Computed values

When ScGa [Cmcm] is calculated with PBEsol, at 300 K with vibrations, the volume at 300 K with vibrations by PBEsol is 19.60 Å³ per atom. In the lab, it shows a volume of 19.98 Å³/atom (diffraction). We ran PBEsol, at 300 K with vibrations on Nd2Zr2O7 [Fd-3m] and found that its volume at 300 K with vibrations by PBEsol is 13.91 Å³ per atom. In the lab, Nd2Zr2O7 (Fd-3m) shows a volume of 13.86 Å³/atom (diffraction).